First-principles data

t-Se
functional: r2SCAN+D4
remark: doubtful: it relaxed to a cell whose proportions differ from the given one's by over 8%
V/N: 27 Å³ per atom
observed: volume = 26.10 Å³/atom (diffraction)

AlGa<sub>4</sub>InN<sub>6</sub> (Cm, monoclinic)
functional: PET-OMat-S (machine-learned potential)
softest optical mode frequency at q = 0 (negative if unstable): 93.95 cm⁻¹

Cl<sub>6</sub>Re (R-3, rhombohedral), at 4 GPa
functional: LDA
magnetization M: 0.0 Bohr magnetons per atom

KTiH3 (Pm-3m), on the lattice of KVH3
functional: LDA (VWN)
largest local spin magnetic moment μ<sub>spin</sub>: 1.231 μ_B

FeSSe (Pmn2<sub>1</sub>, orthorhombic), -2.4% biaxial strain in the (100) plane
functional: PBEsol
remark: without LO-TO splitting
ω<sub>max</sub>(Γ): 450 cm⁻¹

CsK<sub>5</sub>S<sub>6</sub> (Amm2, orthorhombic)
functional: PET-OMAD-S (machine-learned potential)
remark: without LO-TO splitting
ω<sub>max</sub>(Γ): 474 cm⁻¹

GeSi<sub>13</sub> (R3m, rhombohedral)
functional: PBE
lattice parameter a: 3.880 angstrom
lattice parameter c: 66.48 angstrom
crystal density: 2.515 g/cc
average nearest-neighbor distance: 2.369 angstrom
smallest first-neighbour distance of silicon: 2.362 angstrom
first-shell Si bond distance (max.): 2.423 angstrom

BaNb<sub>2</sub>O<sub>6</sub>Pb (P4/mmm, tetragonal), P4/mmm order with 33% unlike pairs
functional: LAK
remark: doubtful: it includes the strain energy of another functional's geometry
total energy with respect to the Fm-3m-ordered phase: 1.544 meV per atom

O<sub>6</sub>PbSnTi<sub>2</sub> (P4/mmm, tetragonal), at 3 GPa
functional: SevenNet-l3i5 (machine-learned potential)
V/N: 12 Å³ per atom

beta-Li<sub>3</sub>O<sub>4</sub>P
functional: r2SCAN
static dielectric constant ε<sub>0</sub>: 5

CoCu2Al3 (P4/mmm)
functional: PBEsol
direction-averaged resistivity scaling figure of merit (ρ<sub>0λ</sub>): 11.27 10⁻¹⁶ Ω m²
product of resistivity and electron mean free path in the ab plane: 11.56 10⁻¹⁶ Ω m²
ρ<sub>0</sub> × λ (∥ c): 10.73 10⁻¹⁶ Ω m²

CuNiRhRu (F-43m, cubic)
functional: PBEsol
heat of formation: 0.3 eV/atom

O<sub>3</sub>SrZr (Pm-3m, cubic), at 12 GPa
functional: PBE
V/N: 14 Å³ per atom
observed: O3SrZr (Pnma) at ambient pressure: volume = 13.79 Å³/atom (diffraction)

Ge<sub>6</sub>Ir<sub>7</sub>Mn<sub>4</sub> (Im-3m, cubic)
functional: PBE
heat of formation: -0.2 eV/atom

ordered W<sub>0.5</sub>Mo<sub>0.5</sub>S<sub>2</sub>, two-dimensional (2D) nanosheet, +3% uniaxial strain in its plane, at right angles to a shortest lattice vector, other dimensions held
functional: vdW-DF
strain energy: 10.25 meV per atom
uniaxial membrane stress (negative in compression): 3.486 N/m

Fe4N (Pm-3m)
functional: PBE
remark: doubtful
V/N: 11 Å³ per atom
observed: Fe4N (P-43m): volume = 10.89 Å³/atom (diffraction)

Ag<sub>7</sub>Cd (Cmmm, orthorhombic), +2% biaxial strain in the (010) plane
functional: revPBE
calculated bandgap: 0.0 eV

Ca2BiTaO6 (I4/m), at 4 GPa
functional: LDA
calculated minimum direct energy gap: 2.267 eV

La<sub>2</sub>O<sub>7</sub>Si<sub>2</sub> (P2<sub>1</sub>/m, monoclinic)
functional: r2SCAN
avg. NN distance at the La site (7 neighbors): 2.505 angstrom

CdMnTe<sub>2</sub> (Cm, monoclinic), +1.5% shear strain between [100] and [010]
functional: HSEsol
largest local spin magnetic moment μ<sub>spin</sub>: 4.422 μ_B

Ga<sub>2</sub>Ge<sub>2</sub>Te<sub>5</sub> (P-3m1, trigonal)
functional: MS2
remark: doubtful: it includes the strain energy of another functional's geometry
heat of formation: -0.1 eV/atom

ordered Hf<sub>0.5</sub>Ti<sub>0.5</sub>Si (Pmmm, orthorhombic)
functional: PBE
V/N: 16 Å³ per atom

ordered Sc<sub>0.5</sub>Al<sub>0.5</sub>N (C2/m, monoclinic)
functional: PET-OMat-S+D3(BJ) (machine-learned potential)
V/N: 10 Å³ per atom

CoV2P2O10 (P21/c)
functional: PBE+U
lattice parameter a: 6.442 angstrom
unit-cell parameter b: 7.450 angstrom
lattice parameter c: 7.372 angstrom
conventional unit-cell parameter β: 90.10 °
observed: a = 7.274, b = 7.28, c = 7.455 Å (single crystal, single-crystal X-ray diffraction, on the paper's own axes)

In<sub>3</sub>Sb<sub>3</sub>SeTe<sub>8</sub> (Cm, monoclinic), -0.8% biaxial strain in the (001) plane
functional: PBE+D3(BJ)
calculated bandgap: 0.0 eV

C<sub>4</sub>NbTa<sub>2</sub>W (R3m, rhombohedral)
functional: PET-MAD-S 1.6 (machine-learned potential)
remark: without LO-TO splitting
ω<sub>max</sub>(Γ): 642 cm⁻¹

schreibersite (Fe<sub>3</sub>P), +1% uniaxial strain along [001], other dimensions held
functional: PBEsol
average nearest-neighbor distance: 2.239 angstrom
smallest first-neighbour distance of iron: 2.217 angstrom
first-shell Fe bond distance (max.): 2.903 angstrom

ordered Mg<sub>0.5</sub>Hg<sub>0.5</sub>S (P-4m2, tetragonal), on the lattice of CdHgS2
functional: PET-OMat-S (machine-learned potential)
c<sub>44</sub>: 25.92 GPa
ν (Hill average): 0.297
speed of sound (longitudinal, polycrystalline): 3.768 km/s
transverse acoustic velocity v<sub>T</sub> in polycrystalline form: 2.024 km/s
θ<sub>D</sub>^el: 225.5 K

ordered Ge<sub>0.375</sub>Si<sub>0.625</sub> (Amm2, orthorhombic), -0.8% uniaxial strain along [010]
functional: LDA
lattice parameter a: 3.882 angstrom
unit-cell parameter b: 7.690 angstrom
lattice parameter c: 10.98 angstrom
crystal density: 3.631 g/cc
average nearest-neighbor distance: 2.357 angstrom
smallest first-neighbour distance of silicon: 2.343 angstrom

GeMgN<sub>2</sub> (P3m1, trigonal)
functional: LDA
V/N: 12 Å³ per atom

Sb<sub>2</sub>SnTe<sub>4</sub> (I-4m2, tetragonal)
functional: PET-OMAD-S (machine-learned potential)
V/N: 32 Å³ per atom
observed: Sb2SnTe4 (R-3m): volume = 31.94 Å³/atom (diffraction)

PSi, two-dimensional (2D) nanosheet
functional: PBE
valence band maximum below the vacuum level: 5.8 eV